First-principles data

Crystal, Space group, Case, Theory, Remark, Highest optical phonon frequency at Γ [1/cm], expt.
HgPbSe, P3m1, -, r2SCAN, without LO-TO splitting, 132, -
LaCuOTe, No. 129, -, PBEsol, without LO-TO splitting, 403, -
sodium lanthanum telluride NaLaTe2, No. 166, -, r²SCAN+D4, without LO-TO splitting, 158, -
cubic KTaO3, -, optimized from Pm-3m input geometry, PET-OMAD-S (machine-learned potential), without LO-TO splitting, 525, "highest zone-centre phonon 543 cm⁻¹ (powder, 300 K, infrared reflectivity)"